Co (space group Fm-3m); CHGNet 0.3.0 (machine-learned potential); polycrystalline shear modulus in the Voigt-Reuss-Hill approximation: 45.79 GPa; Hill-averaged Young's modulus: 122.0 GPa; elastic constant C$_{11}$: 146.2 GPa; elastic constant C$_{12}$: 108.3 GPa; elastic constant C$_{44}$: 81.53 GPa; ν$_H$: 0.332 [experiment: Young's modulus = 199.7 GPa (β (fcc), 298 K), C11 = 225 GPa (298 K), C12 = 160 GPa (298 K), C44 = 92 GPa (298 K), Poisson's ratio = 0.337 (β (fcc), 298 K); Co (ε, hexagonal, P63/mmc): shear modulus = 76 GPa]
orthorhombic In$_3$P$_2$Sb (space group C222); PET-MAD-S 1.6 (machine-learned potential); aggregate compressional wave velocity V$_P$: 4.226 km/s; polycrystalline shear wave velocity: 2.272 km/s; Debye temperature from elastic constants: 247.1 K
orthorhombic NiFeB$_2$ (space group Imma), +3% biaxial strain parallel to (001); PBE; net spin moment: 0.21 μB/atom
trigonal Hg$_4$SSe$_3$ (space group P3m1), +2.4% biaxial strain parallel to (0001); r²SCAN; strain energy E$_s$: 8.326 meV/atom; ⟨σ$_∥$⟩ (tension positive): 1.920 GPa